{"formula": "Sn2NbLa", "sg": "Amm2", "xc": "r2SCAN meta-GGA", "density ρ [g cm⁻³]": 7.19, "E_compound − E_competing phases [meV/atom]": 74, "cohesive energy [eV/atom]": 4.76, "DOS at E_F [per eV per atom]": 0.60}
{"formula": "NiTlCs2Cl6", "sg": "P4/mmm", "xc": "r2SCAN+rVV10", "elastic shear modulus [GPa]": 18, "modulus of elasticity in tension [GPa]": 47}
{"formula": "Cr2InBS6", "sg": "P2_1/m", "xc": "r2SCAN+rVV10", "largest local moment [μB]": 2.77, "saturation magnetic polarisation J_s [T]": 0.37, "magnetic energy difference ΔE = E_other − E_FM (lowest-energy other order) [meV per magnetic atom]": 2}
{"formula": "ordered Zr1.5Ti0.5O3", "sg": "R3", "xc": "r2SCAN meta-GGA", "density ρ [g cm⁻³]": 5.62, "E_compound − E_competing phases [meV/atom]": 232, "cohesive energy [eV/atom]": 7.04, "DOS at E_F [per eV per atom]": 0.20}
{"formula": "copper(II) sulfide (CuS)", "sg": "R-3m", "xc": "the learned potential PET-MAD, at its own relaxed structure and not DFT's", "MLIP-relaxed volume [Å3/atom]": 16.77, "formation energy ΔE_f with structures relaxed and evaluated by a machine-learned interatomic potential [eV/atom]": -0.278, "machine-learned force field energy above the hull of competing phases at MLFF-optimised geometries [meV/atom]": -26, "measured": "CuS (P63/mmc): volume 17.04 Å³/atom (diffraction), formation enthalpy -53.1 kJ/mol (298 K)"}
{"formula": "TaOs3", "sg": "Pm-3m", "xc": "r2SCAN meta-GGA", "bulk modulus [GPa]": 358}
{"formula": "Au2Se", "sg": "P4/nmm", "case": "non-spin-polarized", "xc": "r2SCAN+rVV10", "mean atomic volume [Å3/atom]": 24.0}
{"formula": "CuLaBa3As4", "sg": "P2_1/c", "xc": "r2SCAN meta-GGA", "mean atomic volume [Å3/atom]": 31.6}
{"formula": "CrCaSb", "sg": "Pnma", "xc": "r2SCAN+rVV10", "elastic shear modulus [GPa]": 34, "modulus of elasticity in tension [GPa]": 85}
{"formula": "thorium monocarbide (ThC)", "sg": "P6_3/mmc", "xc": "r2SCAN meta-GGA", "elastic shear modulus [GPa]": 45, "modulus of elasticity in tension [GPa]": 121}
{"formula": "RuBaF6", "sg": "R-3", "xc": "r2SCAN meta-GGA", "remark": "the magnetic order is undecided", "magnetization M [μ_B/atom]": 0.25}
{"formula": "GaScSb2", "sg": "Cmcm", "xc": "r2SCAN+rVV10", "density ρ [g cm⁻³]": 6.12, "E_compound − E_competing phases [meV/atom]": 168, "cohesive energy [eV/atom]": 3.71, "DOS at E_F [per eV per atom]": 0.27}
{"formula": "CdSb4S4", "sg": "P-3m1", "xc": "r2SCAN+D4", "bulk modulus [GPa]": 31}
{"formula": "Li22Cu4O13", "sg": "C2/m", "xc": "r2SCAN meta-GGA", "mean atomic volume [Å3/atom]": 8.7}
{"formula": "YPtSn", "sg": "Pnma", "case": "(210) surface", "xc": "r2SCAN meta-GGA", "surface formation energy [J m⁻²]": 1.17}
{"formula": "Rh2Ga4FeCu5O13", "sg": "P-6m2", "xc": "r2SCAN+U+rVV10", "calculated E_g^dir [eV]": 0.85}
{"formula": "Ba3V4Ag3", "sg": "Cmmm", "xc": "r2SCAN meta-GGA", "mean atomic volume [Å3/atom]": 27.2}
{"formula": "V3Ti2N5", "sg": "C2/m", "xc": "r2SCAN meta-GGA", "largest local moment [μB]": 1.41, "saturation magnetic polarisation J_s [T]": 0.00, "abs((N_↑ − N_↓)/(N_↑ + N_↓)) at E_F [%]": 0.00}
{"formula": "Pd3Fe9N2", "sg": "P-3m1", "xc": "r2SCAN meta-GGA", "largest local moment [μB]": 2.82, "saturation magnetic polarisation J_s [T]": 1.86, "abs((N_↑ − N_↓)/(N_↑ + N_↓)) at E_F [%]": 60, "magnetic energy difference ΔE = E_other − E_FM (lowest-energy other order) [meV per magnetic atom]": 95}
{"formula": "Mn2Mg3O5", "sg": "R-3m", "xc": "r2SCAN+U", "density ρ [g cm⁻³]": 4.38, "E_compound − E_competing phases [meV/atom]": 17}
{"formula": "Cr2GaNaO4", "sg": "P3m1", "xc": "r2SCAN+U", "mean atomic volume [Å3/atom]": 11.1}
{"formula": "Cu4RbCsF12", "sg": "P2_1", "xc": "r2SCAN+rVV10", "magnetization M [μ_B/atom]": 0.00}
{"formula": "AlP3O6N2", "sg": "C2", "xc": "r2SCAN+rVV10", "formation energy from the elements [eV/atom]": -2.08}
{"formula": "gallium(III) telluride (Ga2Te3)", "sg": "Imm2", "xc": "r2SCAN+rVV10", "density ρ [g cm⁻³]": 5.54, "cohesive energy [eV/atom]": 3.09, "measured": "Ga2Te3 (F-43m): cohesive energy 3.04 eV per atom (heats of formation); Ga2Te3 (zinc blende, F-43m): density 5.57 g/cm³"}